Within PBE+U, Y2Ag2Mn3O10 (I4/mmm, #139) is found to have a mean atomic volume of 11.7 Å3/atom.

Within MACE-MPA-0 (machine-learned potential), AuCuSnBi (P2/m, #10) is found to have an E_form of -0.05 eV per atom.

rhombohedral Ba2BiTaO6 (+2.4% biaxial strain in the (10-10) plane) was studied in PBEsol (remark: doubtful: the cells may differ in a second way, such as a distortion that only some of them made, so their differences needn't come from the stated change), where its mean atomic volume equals 16.0 Å3/atom.

Within SevenNet-0+D3(BJ) (machine-learned potential), LaY2LuO6 (P3m1, #156) (+3% uniaxial strain along [0001]) is found to have a strain energy per atom of 4.064 meV atom⁻¹ and an axial stress under uniaxial loading (tensile positive) of 3.124 GPa.

Within SCAN, Pt6PbSi2 (P-6, #174) (remark: doubtful: it includes the strain energy of another functional's geometry) is found to have an E_form of -0.45 eV per atom.

CoPt3GeSi3 (Pm, #6) (-1.5% uniaxial strain along [100]) was studied in PET-OMat-S (machine-learned potential), where its strain energy per atom equals 1.622 meV atom⁻¹ and its axial stress under uniaxial loading (tensile positive) equals -2.486 GPa.

Within PBE, BaPbSn2O6 (Amm2, #38) (+1% biaxial strain in the (001) plane) (remark: doubtful) is found to have a directionally averaged hole effective mass (harmonic mean) of 1.451 m_0.

Within PBE+D3(BJ), Hf2Zr2SnS10 (P-3m1) is found to have an E_form of -1.47 eV per atom.

Within r2SCAN+D3(BJ), cubic K2SnBr6 is found to have a calculated band gap of 1.61 eV.

rock-salt CdS (Fm-3m) was studied in PBE, where its mean atomic volume equals 20.7 Å3/atom. Experimentally, CdS (F-43m) has a volume of 24.81 Å³/atom (diffraction).

Within PBEsol, Ba2RuNbO6 (P4/mmm, #123) is found to have a density of states within about 0.2 eV of the Fermi energy of 0.315 states/eV per atom and a maximum local spin moment of 0.713 μB.

SrAl2Si2 (P-3m1, #164) (+1% uniaxial strain along [0001]) was studied in CHGNet 0.3.0 (machine-learned potential), where its mean atomic volume equals 23.0 Å3/atom.